First-principles data

* V4CoRu3 [Im-3m, No. 229]: r²SCAN volume 13 Å³/atom
* BaAgAlSn2 [C2]: SevenNet-l3i5 (machine-learned potential) volume 28 Å³/atom
* Ba3Os2RuRh3P6 [F222, No. 22]: PBEsol volume 19 Å³/atom
* NiPdTl12 [I4/mmm, No. 139]: r²SCAN volume 27 Å³/atom
* Sc2S2Te [Cm, No. 8]: rVV10 volume 24 Å³/atom
* Cu2ZnSnSe3Te [Cm, No. 8]: PBEsol volume 24 Å³/atom
* SbVS4 [C2/m, No. 12]: r2SCAN+D3(BJ) volume 21 Å³/atom
* Ba2Pd2LiAgZn2 [Pm]: AM05 volume 24 Å³/atom
* Bi3Te2Se2 [C2/m, No. 12]: PBEsol volume 32 Å³/atom
* α-Rb2Te [Pnma]: PBEsol volume 45 Å³/atom
* Ir4Ni4Pd [I4/mmm, No. 139]: HSEsol volume 13 Å³/atom
* Pb2SeTe [C2/m, No. 12]: r²SCAN volume 32 Å³/atom
* BaRh2Zn [R3m, No. 160]: r²SCAN volume 23 Å³/atom
* roquesite (CuInS2): PBEsol volume 21 Å³/atom [expt.: volume 21.04 Å³/atom (diffraction)]
* SnGe2Si5 [I-42m, No. 121]: optB88-vdW volume 23 Å³/atom
* L10 TiIr: PET-OMat-S (machine-learned potential) volume 15 Å³/atom [expt.: volume 15.21 Å³/atom (diffraction)]